* MnNiCl2I2 (Cm, No. 8), 2D form, 1 layer: DFT (LDA) largest spin moment on one atom 4.448 μB
* ordered Al0.5In0.5N (Cm, No. 8): DFT (r2SCAN) mean electronic relative permittivity 5.635, long-wavelength refractive index (mean over directions) 2.374
* TiTaAl4 (Amm2, No. 38), (010)-oriented surface, 7.8 Å film: revPBE density of states within about 0.2 eV of the Fermi level 0.503 states/eV per atom
* InGaAlSbAs2 (Pm, No. 6): DFT (r2SCAN) density 5.005 g/cm³, mean distance to the nearest neighbour 2.529 Å, lattice constant a 7.322 Å, lattice constant b 4.236 Å, lattice constant c 10.34 Å, β of the conventional cell 90.24 °
* ZrHfGeSiO8 (Pmmm): DFT (r2SCAN) calculated band gap 2.21 eV
* β-GaS, 2D form, 2 layers: HSE06@PBE calculated band gap 2.82 eV [experiment: GaS (beta-GaS, hexagonal layered, P63/mmc): band gap 2.44 eV (few layers, 10.3 nm, spectroscopic imaging ellipsometry)]
* α-quartz BeF2, Ga incorporated on the Be sublattice (GaBe), 1 in 9: DFT (PBE) lattice constant a 4.989 Å, lattice constant c 5.230 Å, mean distance from the doped site to its 4 nearest neighbours 1.979 Å
* KGdO2 (R-3m, No. 166), (11-20)-oriented surface, 7.0 Å film: DFT (r2SCAN) largest spin moment on one atom 6.752 μB
* anatase-type IrO2, (110)-oriented surface, 4.1 Å film: DFT (PBEsol) surface energy 1.93 J/m²
* PbSrNb2O6 (I-42m, No. 121): DFT (r2SCAN) density of states within about 0.2 eV of the Fermi level 0.329 states/eV per atom
* MnSnCl6 (R3, No. 146), 2D form, 2 layers: DFT (PBE) net magnetic moment 0.62 μB per atom
* YGaAlN3 (P21), (100) surface, 10.2 Å film: SevenNet-0 (machine-learned potential) surface energy 1.43 J/m²
* GaSe, neutral Se vacancy (VSe) in a sheet, 36-atom cell: DFT (PBEsol) height between the outermost atoms 5.079 Å, mean outward shift of the defect site's first shell of neighbours -0.280 Å, largest shift of a host atom 0.336 Å
* C40 CrSi2 (P6222, No. 180), (0001)-oriented surface, 10.5 Å film: optB86b-vdW calculated band gap 0.00 eV [experiment: bulk CrSi2 (P6222): band gap 0.34 eV (300 K, bulk sample)]
* ordered TlIn0.25Ga0.75Se2 (P-42m, No. 111): HSE06@PBE calculated band gap 1.02 eV
* La2BiO2 (I4/mmm, No. 139): DFT (PBE) volume 24.0 Å³ per atom
* InAl2N3 (Cm, No. 8), O incorporated on the N sublattice (ON) (site 2 of 6), 1 in 18: DFT (r2SCAN) substitution energy -1.58 eV
* Sn2GeSeTe2 (P3m1, No. 156): HSEsol calculated band gap 0.54 eV
* ordered Cd0.25Hg0.5Zn0.25S (Amm2, No. 38): Stillinger-Weber (force field) volume 23.7 Å³ per atom
* MgZnSi2O6 (R3): DFT (PBE) mean electron effective mass 0.37 electron masses
* GaTeCl (Pnnm, No. 58), 2D form, 1 layer: HSE06@PBE electron affinity 3.84 eV
* WSSe (Cm), sheet, 2 layers: DFT (PBE) (remark: doubtful) ionization potential 5.00 eV
* NiAg (P4/mmm): DFT (PBE) (remark: doubtful) density of states within about 0.4 eV of the Fermi level 1.119 states/eV per atom, spin polarisation near the Fermi level -45.47 %
* LaB4C2 (P4/mmm, No. 123), neutral B vacancy (VB), 28-atom cell: DFT (LDA) density of states within about 0.4 eV of the Fermi level 0.253 states/eV per atom
* ordered Mg0.5Zn0.5O (P3m1, No. 156), neutral O vacancy (VO) (site 2 of 8), 48-atom cell, from the pure elements: DFT (LDA) formation energy 4.34 eV
* ordered W0.5Mo0.5Si2 (Cmme, No. 67), neutral W vacancy (VW), 36-atom cell: DFT (r2SCAN) density of states within about 0.4 eV of the Fermi level 0.125 states/eV per atom
* ordered In0.2Ga0.8N (R3m, No. 160), neutral Ga vacancy (VGa) (site 4 of 4), 30-atom cell: RPBE net spin moment of the cell 3 μB, largest spin moment on one atom 0.620 μB
* Ga3AsSb2 (Cmc21, No. 36), (110)-oriented surface, 12.4 Å film: DFT (r2SCAN) electron affinity 3.84 eV
* RbC8 (P6/mmm, No. 191): DFT (PBE) elastic constant C33 32.34 GPa, elastic constant C44 3.83 GPa, Poisson's ratio (Hill average) 0.217
* TiMo6 (C2/m, No. 12): DFT (r2SCAN) volume 15.6 Å³ per atom
* Cd3SSeTe (Imm2, No. 44), (100)-oriented surface, 6.6 Å film: PBE0@PBE calculated band gap 2.64 eV
* MgV2O6 (C2/m, No. 12), (010)-oriented surface, 5.2 Å film: HSEsol ionization potential 8.85 eV